crystal, space group, system, method, remark, result, observed
O2 Zr1, Pca21, -, DFT (r2SCAN), -, hole effective mass mh* harmonically averaged over directions 1.930 m0, -
Cu1 Ga1 I4, I-4, biaxially strained by +0.75% in the (001) plane, GLLB-SC, -, hole effective mass mh* harmonically averaged over directions 0.682 m0, -
I4 Li1 Na3, P-43m, -, MS2, -, hole effective mass mh* harmonically averaged over directions 1.425 m0, -
As1 Bi3 O7, P-1, -, DFT (LDA), -, hole effective mass mh* harmonically averaged over directions 1.827 m0, -
LiAgCl2, R-3m, -, DFT (PBEsol), -, hole effective mass mh* harmonically averaged over directions 0.959 m0, -
I1 Sc1 Te1, -, 2D form, PW91, -, hole effective mass mh* harmonically averaged over directions 0.422 m0; mean 2D Young's modulus 36.48 N/m, -
wurtzite GaN, P63mc, -, r2SCAN+D3(BJ)-ATM, -, hole effective mass mh* harmonically averaged over directions 0.439 m0, "hole mass 0.8 m_e (hexagonal, 300 K)"
Al1 As4 B1 Ga2, Pm, uniaxial strain ε = -1.5% along [100], MS2, -, hole effective mass mh* harmonically averaged over directions 0.179 m0, -
SnGe2S3, Cm, -, DFT (r2SCAN), doubtful: the gap is so narrow that the bands may be inverted, hole effective mass mh* harmonically averaged over directions 0.433 m0, -
PbSc2TiO6, R32, at 6 GPa, r2SCAN+rVV10, -, hole effective mass mh* harmonically averaged over directions 3.539 m0, -
O9 Pb3 Sn1 Ti2, P4/mmm, under an applied pressure of 3 GPa, DFT (PBEsol), doubtful, hole effective mass mh* harmonically averaged over directions 0.456 m0, -
Pb3AsPO8, R3m, at 4 GPa, DFT (LDA), doubtful, hole effective mass mh* harmonically averaged over directions 1.498 m0, -
Ge1 Mg1 O6 Sn2, R3, -, TPSS, -, hole effective mass mh* harmonically averaged over directions 1.917 m0, -
PbBi2ZrO6, R32, -, DFT (PBE), -, hole effective mass mh* harmonically averaged over directions 0.629 m0, -
CsScMo2O8, P-3m1, +1% uniaxial strain along [1-100], DFT (r2SCAN), doubtful, hole effective mass mh* harmonically averaged over directions 3.549 m0, -
H2 Li1 Na1, P4/mmm, biaxially strained by +2% in the (001) plane, DFT (r2SCAN), -, hole effective mass mh* harmonically averaged over directions 0.768 m0, -
GeSi2O6, C222, -, DFT (r2SCAN), doubtful, hole effective mass mh* harmonically averaged over directions 3.008 m0, -
Al3 In1 P4, P-43m, biaxially strained by -0.5% in the (001) plane, DFT (PBE), -, hole effective mass mh* harmonically averaged over directions 0.352 m0, -
BiSc5Se2Te7, -, sheet, LAK, -, hole effective mass mh* harmonically averaged over directions 0.370 m0, -
In1 N4 Sc3, Cmmm, biaxially strained by +2.4% in the (001) plane, DFT (PBEsol), -, hole effective mass mh* harmonically averaged over directions 0.349 m0; total energy per atom referenced to zero strain 17.72 meV/atom; average in-plane stress (tensile positive) 9.943 GPa, -
Ba2 Cs1 I2 P1, P-6m2, -, optB86b-vdW, -, hole effective mass mh* harmonically averaged over directions 2.210 m0, -
Gd3 Ni4 Sb4 Y1, P-43m, under an applied pressure of 12 GPa, DFT (r2SCAN), -, hole effective mass mh* harmonically averaged over directions 0.235 m0; largest atomic spin magnetic moment 6.994 Bohr magnetons, -
In4 S1 Se3, P-3m1, "P-3m1 ordering, 17% unlike pairs", DFT (r2SCAN), -, hole effective mass mh* harmonically averaged over directions 0.257 m0, -
O6 Si2 Ti1, C2, -, DFT (r2SCAN), -, hole effective mass mh* harmonically averaged over directions 2.767 m0, -
ScPb2NbO6, Pmm2, -, DFT (r2SCAN), doubtful, hole effective mass mh* harmonically averaged over directions 0.600 m0, -
Ba2 O6 Sn1 Ti1, P4mm, biaxially strained by -0.5% in the (001) plane, DFT (PBE), doubtful, hole effective mass mh* harmonically averaged over directions 1.135 m0, -
Ge1 S2 Sn1, Pmn21, -, rVV10, -, hole effective mass mh* harmonically averaged over directions 0.367 m0; G_VRH 18.42 GPa; aggregate Young's modulus Y (VRH) 46.16 GPa; Poisson's ratio (Voigt–Reuss–Hill average) 0.253, -
Al3 Ga1 Sb4, Cc, -, DFT (r2SCAN), -, hole effective mass mh* harmonically averaged over directions 0.162 m0, -
MgZnO2, P3m1, -1% biaxial strain in the (10-10) plane, DFT (PBEsol), doubtful, hole effective mass mh* harmonically averaged over directions 0.743 m0, -
Mg1 S1, P63mc, -, AM05, -, hole effective mass mh* harmonically averaged over directions 0.763 m0, -
Se, P3121, -, DFT (PBE), doubtful: it relaxed to a cell whose proportions differ from the given one's by over 8%, hole effective mass mh* harmonically averaged over directions 0.461 m0; G_VRH 6.53 GPa; aggregate Young's modulus Y (VRH) 15.96 GPa; C11 7.76 GPa; C12 2.54 GPa, "hole mass 1.4 m_e (trigonal, density-of-states), shear modulus 6.6 GPa (trigonal gray, polycrystal), Young's modulus 24 GPa, C11 19.8 GPa (single crystal), C12 7.3 GPa (trigonal, single crystal, 298 K)"
O5 Ta1 V1, Pmn21, -, DFT (PBEsol), -, hole effective mass mh* harmonically averaged over directions 2.306 m0, -